First-principles data

wurtzite BP [P6_3mc], (10-10) in-plane biaxial strain of +1% / r2SCAN / c lattice constant: 5.343 Å / mass density: 2.927 g cm⁻³ / average nearest-neighbor distance ⟨dNN⟩: 1.960 Å / shortest B nearest-neighbour distance: 1.960 Å / longest B–neighbour distance in the first coordination sphere: 1.998 Å / strain along the (10-10) plane normal: -0.173 % [expt.: unstrained BP (F-43m): density 2.89 g/cm³]
orthorhombic N3PZn2 [Cmc2_1] / LDA / calculated VBM–CBM gap: 3.22 eV [expt.: optical gap 3.7 eV (at an unstated temperature, by diffuse reflectance spectroscopy, on a powder)]
cubic Hf3NV [Pm-3m] / HSE06 (remark: doubtful: a missing or small moment may come from starting with too little spin, or none) / N(E) within ~0.2 eV of EF: 0.471 states/eV per atom
triclinic F6GaRbSn [P1] / PBEsol / atomic volume: 16.6 Å³/atom